{"formula": "Cd2 S3 Se1 Sn2", "sg": "R-3m, #166", "xc": "PBEsol", "atomic volume [Å^3/atom]": 22}
{"formula": "Sn3Ti3CoSeS", "sg": "P-6", "xc": "r2SCAN", "atomic volume [Å^3/atom]": 19}
{"formula": "low-temperature orthorhombic La2CuO4", "case": "(001) plane strained biaxially by +3%", "xc": "PBEsol", "atomic volume [Å^3/atom]": 14, "observed": "unstrained La2CuO4 (Cmce): volume = 13.58 Å³/atom (diffraction)"}
{"formula": "As2 Sc3 Se1", "sg": "P-3m1, #164", "case": "uniaxially strained by +1% along [11-20]", "xc": "PBEsol", "atomic volume [Å^3/atom]": 20}
{"formula": "Al4 Fe1 Ir2", "sg": "P42/mmc, #131", "xc": "BEEF-vdW", "atomic volume [Å^3/atom]": 15}
{"formula": "cubic PbZrO3", "sg": "Pm-3m", "xc": "LDA", "atomic volume [Å^3/atom]": 14, "observed": "PbZrO3 (Pbam): volume = 14.27 Å³/atom (100 K, diffraction)"}
{"formula": "KYIn2Cl6", "sg": "R3", "case": "R3 order with 60% unlike pairs", "xc": "PBEsol", "atomic volume [Å^3/atom]": 32}
{"formula": "Y2PdMn3Sn4", "sg": "P-4m2", "xc": "r2SCAN", "atomic volume [Å^3/atom]": 22}